Calculated properties

| Crystal | Space group | System | measured | Method | Remark | Result |
|---|---|---|---|---|---|---|
| trigonal Zr2Pd4ZnAl | P-3m1 | - | - | r2SCAN meta-GGA | - | electronic DOS in a window of about ±0.2 eV centered on the Fermi energy 0.613 states/eV per atom |
| CrCoGe | P63/mmc | Si substituting for Ge, 1 in 12 | - | rVV10 | doubtful: it includes the strain energy of another functional's geometry | energy of substitution -0.68 eV |
| cubic Sc4C3 | I-43d | As on the Sc site (AsSc), 1 out of 16 | - | HSEsol | - | theoretical maximum gap around the Fermi energy 1.205 eV; theoretical occupied-unoccupied gap 1.205 eV |
| VIn2AlO6 | R3 | Mn substituting for V, 1 in 4 | - | r2SCAN meta-GGA | - | net spin magnetic moment per cell 10 Bohr magnetons; maximum local spin moment 4.057 Bohr magnetons |
| rhombohedral FrLuS2 | R-3m | (11-20) slab, 7.9 Å thick film | - | r2SCAN meta-GGA | - | EA 1.56 eV |
| wolframite-type MgMoO4 | P2/c | Sn on the Mg site (SnMg), 1 out of 4 | MgMoO4 (C2/m): optical gap = 4.97 eV (the energy at which the edge's Urbach tails converge, from 100 to 500 K, by optical absorption, on a single crystal) | DD-RSH-CAM | - | theoretical maximum gap around the Fermi energy 3.677 eV |
| monoclinic Nb2Ti3C5 | C2/m | - | - | DFT (PBEsol) | - | θ_D from elastic constants 876.7 K |
| trigonal In5AlP2As4 | P3m1 | neutral P vacancy defect (VP) (next to 4 In), calculated in a cell of 48 atoms | - | DFT-LDA | doubtful | net spin magnetic moment per cell 0.455 Bohr magnetons; maximum local spin moment 0.033 Bohr magnetons |
| cubic AgCu4Sn | F-43m | Ge on the Sn site (GeSn), 1 out of 4 | - | DFT (PBEsol) | - | electronic DOS in a window of about ±0.4 eV centered on the Fermi energy 0.371 states/eV per atom |
| trigonal La3FeGa3Ge2 | P31m | neutral native La interstitial (La_i), calculated in a cell of 27 atoms | - | HSE06 hybrid DFT | - | electronic DOS in a window of about ±0.4 eV centered on the Fermi energy 0.372 states/eV per atom |
| tetragonal Hf3Ru2Ga | P4/mmm | - | - | PET-OMAD-S (machine-learned potential) | - | polycrystalline shear modulus in the Voigt-Reuss-Hill approximation 60.60 GPa; Young's modulus (Voigt–Reuss–Hill average) 161.7 GPa; second-order elastic constant C11 235.2 GPa; second-order elastic constant C12 144.8 GPa; second-order elastic constant C13 123.5 GPa; second-order elastic constant C33 212.0 GPa |
| triclinic Al3In3PAs5 | P1 | - | - | PET-OMAD-S+D3(BJ) (machine-learned potential) | - | polycrystalline shear modulus in the Voigt-Reuss-Hill approximation 30.17 GPa; Young's modulus (Voigt–Reuss–Hill average) 78.65 GPa; highest zone-center phonon frequency of the computed cell 412.8 cm-1; E_mix (ref. In6PAs5 and Al6PAs5, both R3) 6.270 meV atom⁻¹; Voigt-Reuss-Hill Poisson ratio ν_VRH 0.303; hardness (Vickers, empirical estimate) 4.555 GPa |
| tetragonal ordered Mg0.25Hg0.5Zn0.25Se | I-42m | - | - | PET-OMat-S (machine-learned potential) | - | bulk modulus B_0 45 GPa |
| cubic RuCo2Al | Fm-3m | - | - | DFT (PBEsol) | - | bulk modulus B_0 217 GPa |
| monoclinic AlAsO4 | P21 | - | - | r2SCAN meta-GGA | - | effective mass of electrons 0.55 m_e |
| orthorhombic SrMgGe | Pnma | (100) slab, 15.5 Å thick film | - | SCAN | - | work function φ 4.23 eV |
| rhombohedral ordered In0.25Al0.75P0.75Sb0.25 | R3m | (11-20) slab, 8.1 Å thick film | - | r²SCAN+D3(BJ) | doubtful: it includes the strain energy of another functional's geometry | surface energy per unit area 0.85 J/m^2 |
| rhombohedral BaBiO3 | - | Ga on the Bi site (GaBi) (site 1 of 2), 1 out of 6 | - | HSE06 hybrid DFT | - | theoretical maximum gap around the Fermi energy 0.641 eV; theoretical occupied-unoccupied gap 0.415 eV |
| orthorhombic ZrIr2Si | Cmcm | (001) slab, 6.9 Å thick film | - | r²SCAN+SOC | - | surface energy per unit area 2.93 J/m^2 |
| tetragonal SrPdSi3 | I4mm | (100) slab, 8.5 Å thick film | - | HSE06 hybrid DFT | doubtful: it includes the strain energy of another functional's geometry | surface energy per unit area 0.87 J/m^2 |
| orthorhombic FeAl | Imma | (110) slab, 9.6 Å thick film | - | HSE06 hybrid DFT | - | net spin moment 1.33 μB per atom |
| rhombohedral BaZn2Al | R3m | (11-20) slab, 4.3 Å thick film | - | MACE-MPA-0 (machine-learned potential) | - | surface energy per unit area 0.62 J/m^2 |
| monoclinic Sn2GeTe2Se2 | C2/m | - | - | HSE06 hybrid DFT | - | electronic DOS in a window of about ±0.4 eV centered on the Fermi energy 0.310 states/eV per atom; E_mix (ref. Sn2GeTe4 and Sn2GeSe4, both C2/m) 22.54 meV atom⁻¹ |
| monoclinic Ta5Ru | C2/m | (110) slab, 9.2 Å thick film | - | DFT (PBEsol) | - | electronic DOS in a window of about ±0.2 eV centered on the Fermi energy 0.833 states/eV per atom |